Q: What does r2SCAN+SOC give for the (0001) surface of Ta4Nb3 [R-3m, No. 166] (13.2 Å film)?
A: The vacuum work function is 3.95 eV.

In experiments on bulk YPd2Si2 (I4/mmm), the band gap is 0 eV (a metal, no gap).
Task: estimate the r2SCAN+SOC result for the (100) surface of YPd2Si2 [I4/mmm, No. 139] (6.1 Å film).
Answer: calculated band gap 0.00 eV

Q: What does DFT-PBEsol give for titanium at the zirconium position in ZrRuRhGa [F-43m, No. 216] (1 in 8)?
A: The substitution energy is -0.12 eV.

Q: What does DFT-PBEsol give for aluminum at the boron position in W2NiB2 [Immm, No. 71] (1 in 14)?
A: The substitution energy is 2.59 eV.

Task: estimate the DFT-r2SCAN result for tellurium at the sulfur position in Pd3S [Cmcm, No. 63] (12.5% Te).
Answer: cell length a 7.460 angstrom, unit-cell edge length b 5.419 angstrom, cell parameter along the c axis 6.372 angstrom, mean distance between the dopant and its 6 nearest neighbours 2.529 angstrom and ΔV/V (per-atom volumes) 2.019 %

Q: What does BEEF-vdW give for a neutral calcium monovacancy in Ca2CoIn8 [P4/mmm, No. 123] (33-atom cell)?
A: The N(E) within ~0.4 eV of E_F is 0.510 states/eV per atom.

Task: estimate the r2SCAN+D4+SOC result for sodium at the strontium position in SrZnF5 [C2/c, No. 15] (1 in 4) (remark: doubtful: the average over energy may be far from the value at the Fermi level itself, and can even change the other way).
Answer: N(E) within ~0.4 eV of E_F 0.643 states/eV per atom

Task: estimate the DFT-r2SCAN result for Nb2Co3Ir3 [Fmmm].
Answer: calculated density 14.51 g cm⁻³, average nearest-neighbor distance 2.662 angstrom, cell length a 7.494 angstrom, unit-cell edge length b 7.564 angstrom, cell parameter along the c axis 7.584 angstrom and mean bond length at the Ir site for 12-fold coordination 2.668 angstrom

Q: What does SCAN+rVV10 give for the (11-20) surface of LaAuO [R-3m] (4.1 Å film)?
A: The ionization energy is 4.31 eV.

Q: What does DFT (LDA) give for the (110) surface of Ti2CrAg [P4/mmm] (8.5 Å film) (remark: doubtful: it includes the strain energy of another functional's geometry)?
A: The surface energy per unit area is 2.12 J/m^2.

Task: estimate the DFT-HSE06 result for the (100) surface of Sc4GeS3 [I4/mmm] (7.8 Å film).
Answer: calculated band gap 0.00 eV

Task: estimate the DFT-r2SCAN result for the (010) surface of CuHg2InSe4 [Cm, No. 8] (8.4 Å film).
Answer: ionization energy 5.18 eV